Computed values

[DFT (PBEsol)] ordered Mg0.5Hg0.5S in R3m, +3% (0001) biaxial strain, out-of-plane dimension fixed (remark: without LO-TO splitting): top optical phonon = 304 cm-1
[PET-MAD-S 1.6 (machine-learned potential)] NiZnSn8 in C222, +0.75% biaxial strain in the (100) plane: energy relative to the unstrained cell = 0.466 meV/atom, mean in-plane stress, positive in tension = 0.389 GPa
[DFT (PBEsol)] GeSb2Te4, 2D form, both in-plane lattice constants changed by +1%: theoretical smallest direct gap = 0.494 eV
[DFT (PBE)] Zr2Ti2VN5 in R-3m, biaxial ε_∥ = -0.8%, (0001) plane: density of states within about 0.2 eV of the Fermi level = 0.475 states/eV per atom, energy relative to the unstrained cell = 1.710 meV/atom, mean in-plane stress, positive in tension = -3.796 GPa
[DFT-LDA] InGa2AsSb2 in P3m1, shear strain of +0.75% between the [0001] and [1-100] directions: theoretical band gap = 0.00 eV
[DFT (PBEsol)] rocksalt CdTe, -4.5% (001) biaxial strain, out-of-plane dimension fixed: density of states within about 0.2 eV of the Fermi level = 0.374 states/eV per atom, mean Fermi velocity = 6.727 10⁵ m/s, energy relative to the unstrained cell = 56.91 meV/atom, mean in-plane stress, positive in tension = -8.524 GPa
[PBE+D4] Tl3Ga3S2Se4, sheet: theoretical smallest direct gap = 1.206 eV
[SCAN] CoNi2Si6 in Immm: density of states within about 0.2 eV of the Fermi level = 0.130 states/eV per atom
[SCAN] B2 CeMg (remark: doubtful): volume = 28.7 Å³/atom; vs observed: volume = 29.61 Å³/atom (diffraction)
[r2SCAN meta-GGA] Na2VF6 in C2/m (remark: doubtful: it includes the strain energy of another functional's geometry): energy relative to the P-3m1 structure = -29.94 meV/atom
[DFT (PBEsol)] rock-salt ScSe in Fm-3m, +0.8% uniaxial strain along [111]: theoretical band gap = 0.00 eV
[WC] NiFe in P2/m: net moment = 1.62 μB/atom; vs observed: Fe0.5Ni0.5 (alloy, Fm-3m): saturation moment per atom = 1.65 μB (magnetisation)
[HSE06 hybrid DFT] tetragonal BaTiO3, [100] axis strained uniaxially by +0.5%: theoretical smallest direct gap = 3.635 eV; vs observed: unstrained BaTiO3 (tetragonal, P4mm): smallest direct gap = 3.13 eV (single crystal, 298 K, from k^2 extrapolation, optical absorption edge)
[rev-vdW-DF2] MoCrO6 in Amm2: volume = 14.0 Å³/atom
[optB88-vdW] Cs2NaFeF6 in Fm-3m: largest spin moment on one atom = 4.115 μB
[DFT (PBE)] InGa2AlO6 in Cm, shear strain of +0.75% between the [001] and [010] directions: hole mass (harmonic mean over directions) = 3.464 m_e, energy relative to the unstrained cell = 0.080 meV/atom, shear stress = 0.266 GPa
[DFT-LDA] CdSnBr4 in C2/m: mean electron mass = 0.40 m_e
[SCAN] cubic Rb3Bi: energy of formation = -0.41 eV/atom
[GW (G0W0@PBE)] vacancy-ordered double perovskite Cs2PdCl6 in Fm-3m: theoretical band gap = 3.90 eV
[r2SCAN meta-GGA] Ge2SbScSe5, sheet (remark: doubtful): electron affinity = 4.02 eV
[DFT (PBEsol)] ordered Ge0.5Si2.5N4 in I-4, +1.6% (001) biaxial strain, out-of-plane dimension fixed (remark: doubtful): hole mass (harmonic mean over directions) = 1.305 m_e
[r2SCAN meta-GGA] Fe in I4/mmm, biaxial ε_∥ = -1%, (001) plane: density of states within about 0.4 eV of the Fermi level = 1.044 states/eV per atom, largest spin moment on one atom = 2.390 μB, energy relative to the unstrained cell = 1.092 meV/atom, mean in-plane stress, positive in tension = -2.243 GPa; vs observed: unstrained Fe (fcc, Fm-3m): ordered moment = 0.7 μB (for Fe, metastable fcc phase)
[DFT-LDA] ordered Sn0.5Si0.5O2 in Pc, +2% (001) biaxial strain, out-of-plane dimension fixed: energy relative to the unstrained cell = 2.034 meV/atom, mean in-plane stress, positive in tension = 1.459 GPa
[DFT-LDA] KCdSb in P4/nmm, biaxial ε_∥ = -1%, (001) plane (remark: without LO-TO splitting): top optical phonon = 158 cm-1
[PET-OMat-S (machine-learned potential)] B82 Ni2In, under 4 GPa pressure: volume = 13.6 Å³/atom; vs observed: Ni2In (P63/mmc) at ambient pressure: volume = 12.97 Å³/atom (diffraction)
[DFT (PBEsol)] VOCl, 2D form: lattice constant a = 3.275 Å, lattice constant b = 3.830 Å, mean distance to the nearest neighbour = 2.079 Å, height between the outermost atoms = 4.967 Å
[DFT-LDA] cubic perovskite SrSnO3, under 2.5 GPa pressure: theoretical band gap = 1.38 eV; vs observed: SrSnO3 (orthorhombic, Pnma) at ambient pressure: optical gap = 3.88 eV (powder, UV-Vis reflectance)
[PW91] CdZnS2 in P-4m2 (remark: without LO-TO splitting): top optical phonon = 292 cm-1
[MACE-MPA-0 (machine-learned potential)] ErSi2 in P6/mmm, -1% uniaxial strain along [0001]: energy relative to the unstrained cell = 0.741 meV/atom, uniaxial stress, positive in tension = -1.261 GPa
[WC] anatase HfO2: theoretical smallest direct gap = 4.569 eV; vs observed: HfO2 (phase not stated): smallest direct gap = 5.9 eV
[PBE+D3] LiCu2 in P-3m1, using the LiAg2 cell parameters: density of states within about 0.2 eV of the Fermi level = 0.320 states/eV per atom, mean Fermi velocity = 10.63 10⁵ m/s
[r2SCAN meta-GGA] HfZrSiPd in Pm: density of states within about 0.2 eV of the Fermi level = 0.681 states/eV per atom